First-principles data

Formula & Symmetry & System & Method & Remark & Result & experimental value \\
\hline
InKP2S7 & C2, no. 5 & -2.25% (001) biaxial strain, out-of-plane dimension fixed & PBEsol & - & directionally averaged hole effective mass (harmonic mean) 0.843 m0; strain energy per atom 5.671 meV per atom; average of the two in-plane principal stresses (tension taken as positive) -1.622 GPa & - \\
SrFe2HfO6 & R3 & +2% biaxial strain in the (0001) plane & PBE & - & directionally averaged hole effective mass (harmonic mean) 3.196 m0; largest local spin magnetic moment μ_spin 3.748 μB; strain energy per atom 8.143 meV per atom; average of the two in-plane principal stresses (tension taken as positive) 5.514 GPa & - \\
Ir2GdKS6 & P4/mmm, no. 123 & 2 GPa & r²SCAN & doubtful: the run may have ended in a false, metastable or unconverged electronic or spin state & N(E) within ~0.2 eV of E_F 1.189 states/eV per atom; spin polarization near the Fermi level -3.01 % & - \\
Au2Rb2I5Cl & Cm, no. 8 & ε_biax = -2% in the (100) plane & PBEsol & - & atomic volume 36.2 Å³ per atom & - \\
t-zirconium oxide & - & ε_biax = -3% in the (001) plane & PBE & - & atomic volume 11.0 Å³ per atom & unstrained ZrO2 (P42/nmc): volume 11.13 Å³/atom (diffraction) \\
AlIn3N4 & Cm & - & PBE & - & formation enthalpy -0.33 eV atom⁻¹ & - \\
zirconium germanate (ZrGeO4) & Pmn21, no. 31 & - & SevenNet-0+D3(BJ) (machine-learned potential) & - & atomic volume 11.3 Å³ per atom & ZrGeO4 (I41/a): volume 10.41 Å³/atom (diffraction) \\
Al8BC5 & R-3m, no. 166 & uniaxial [0001] strain of -1.6% & PBEsol & - & atomic volume 11.7 Å³ per atom & - \\
Al2GaP3 & I-4m2, no. 119 & ε_biax = +1% in the (100) plane & GFN1-xTB (tight binding) & - & strain energy per atom 1.899 meV per atom; average of the two in-plane principal stresses (tension taken as positive) 1.387 GPa & - \\
Hf2SrBaO6 & P4/mmm, no. 123 & uniaxial [001] strain of -1% & r²SCAN & - & strain energy per atom 1.580 meV per atom; uniaxial stress σ (positive in tension) -3.453 GPa & - \\
TiO2 & P42/nmc & - & GW (G₀W₀@PBE) & - & calculated band gap 3.88 eV & TiO2 (phase not stated): band gap 3.2 eV (pure) \\
CdBr2 & P-3m1 & - & PBEsol+D3(BJ) & doubtful: it includes the strain energy of another functional's geometry & formation enthalpy -1.09 eV atom⁻¹ & CdBr2 (R-3m): formation enthalpy -316.2 kJ/mol (298 K) \\
Mg3CdS4 & P3m1, no. 156 & - & PET-OMat-S (machine-learned potential) & - & atomic volume 23.9 Å³ per atom & - \\
NbNCl & Pmn21, no. 31 & - & PBEsol & - & N(E) within ~0.2 eV of E_F 0.408 states/eV per atom & - \\
AlInC & F-43m, no. 216 & - & optB88-vdW & doubtful & mean magnitude of the group velocity on the Fermi surface 10.19 10⁵ m/s & - \\
Th2N2Se & I4/mmm, no. 139 & - & LDA & doubtful & electron effective mass 0.62 m0 & - \\